- Al3Ti2 (space group P4/m): DFT-r2SCAN formation energy -0.47 eV per atom
- MgCd2SSe2 (space group Imm2): PET-MAD-S 1.6 (machine-learned potential) lowest optical phonon at the zone centre (negative if imaginary) 45.79 cm⁻¹
- Cl2GeY2 (space group P-3m1), isolated sheet, 1 monolayer: rVV10 electron affinity 4.28 eV
- SeTeU (space group Pnma), (110) surface, film thickness 3.7 Å: DFT-PBEsol mean distance to the nearest neighbour 2.869 Å, distance between the film's outermost nuclei 3.879 Å, shortest distance between two atoms 2.774 Å
- orthorhombic platinum silicide, Al substitutional on Pt, on 1 of 16 sublattice sites: DFT (LDA) (remark: doubtful: it includes the strain energy of another functional's geometry) substitution energy 2.01 eV
- BaNb4O6 (space group P4/mmm): optB86b-vdW density of states within about 0.4 eV of the Fermi level 0.267 states/eV per atom
- Hf2Te6Ti, neutral missing Hf atom in a sheet, periodic cell with 27 atoms: DFT-PBEsol work function 5.09 eV
- CoAgCu5 (space group R3m): DFT-PBEsol lowest optical phonon at the zone centre (negative if imaginary) 45.55 cm⁻¹
- AlLa5Mg4 (space group P4/mmm): DFT-r2SCAN density of states within about 0.4 eV of the Fermi level 0.931 states/eV per atom
- InN6Sc3Y2 (space group P4mm), Cd substitutional on In, on 1 of 4 sublattice sites: DFT-HSE06 theoretical widest gap near the Fermi level 1.113 eV, theoretical gap between filled and empty levels 0.000 eV
- rubidium tetrachloroaurate (space group C2/c), S substitutional on Cl (4-fold site), on 1 of 24 sublattice sites: DFT-PBEsol net spin moment of the cell 1 μB, largest spin moment on one atom 0.542 μB
- SrGeOSe2 (space group P212121), (100) surface, 7.0 Å film: HISS theoretical band gap 3.72 eV; vs measured: bulk SrGeOSe2 (P212121): band gap = 3.16 eV (UV-vis diffuse reflectance)
- Al5NiPt2Ru2 (space group P4/mmm): DFT-HSE06 (remark: doubtful: it includes the strain energy of another functional's geometry) formation energy -0.99 eV per atom
- ScVF6 (space group Fm-3m), neutral Sc vacancy, 32-atom cell, from the pure elements: TM (remark: doubtful: it includes the strain energy of another functional's geometry) formation energy 8.17 eV
- La3CuAl3Si2 (space group P-62m): DFT-HSE06 theoretical band gap 0.00 eV
- SnGe5Si2 (space group Pm), neutral Ge-on-Sn antisite, 32-atom cell: DFT-HSE06 theoretical widest gap near the Fermi level 0.363 eV, theoretical gap between filled and empty levels 0.363 eV
- hexagonal lithium peroxide, Cu substitutional on Li (site 2 of 2), Cu doping level: 25%: r²SCAN+rVV10 net spin moment of the cell 2 μB, largest spin moment on one atom 0.795 μB
- Hf2PtS6 (space group P-3m1), P substitutional on S (site 3 of 3), on 1 of 24 sublattice sites: r²SCAN+D3(BJ) lattice constant a 3.598 Å, lattice constant c 16.68 Å, mean distance from the doped site to its 3 nearest neighbours 2.540 Å, change in volume per atom -1.625 %
- Ba2BrCIN2 (space group Cm), S substitutional on N (site 1 of 2), on 1 of 8 sublattice sites: sX-LDA theoretical widest gap near the Fermi level 3.350 eV, theoretical gap between filled and empty levels 0.577 eV, net spin moment of the cell 1 μB, largest spin moment on one atom 0.217 μB
- Ir3Ru (space group R-3m): r²SCAN-L theoretical band gap 0.00 eV
- Co2NiPt3Si6 (space group Pm): PET-OMat-S (machine-learned potential) bulk modulus 186 GPa
- AlPb2Ti5 (space group I4/mcm): EV93 theoretical band gap 0.00 eV
- AlFe3InSi3 (space group P-1): MS2 (remark: doubtful: it includes the strain energy of another functional's geometry) energy of mixing from Fe3Al2Si3 and Fe3In2Si3 in the P-1 structure -16.65 meV/atom
- GaRu4Ti5 (space group P4/mmm), Sn substitutional on Ga, on 1 of 4 sublattice sites: DFT-r2SCAN lattice constant a 3.082 Å, lattice constant c 15.57 Å, mean distance from the doped site to its 14 nearest neighbours 2.947 Å, change in volume per atom 1.257 %
- Y2Pt (space group Pnma), Al substituting for Pt, 1 in 8: r²SCAN+SOC density of states within about 0.4 eV of the Fermi level 0.875 states/eV per atom
- KBS2 (space group R-3c), (10-11) surface, 10.7 Å film: PBEsol+D3(BJ) ionization energy 4.95 eV
- FeNiPd (space group I4mm), (100) surface, film thickness 6.5 Å: DFT-r2SCAN magnetic moment 1.42 μB per atom
- SrAg2S2 (space group P-3m1), (0001) surface, 6.9 Å film: DFT-r2SCAN electron affinity 3.22 eV
- beryllium diphosphide (space group P4_12_12), (001) surface, film thickness 17.0 Å: DFT (LDA) electron affinity 4.38 eV
- Al7La6 (space group R-3m), (10-11) surface, film thickness 14.9 Å: SOGGA work function 2.87 eV
- lithium hexafluoroplatinate(IV) (space group P4_2/mnm), (100) surface, film thickness 4.6 Å: DFT-r2SCAN electron affinity 7.08 eV
- BaNiO8Se2 (space group R-3): r²SCAN+rVV10 largest spin moment on one atom 1.711 μB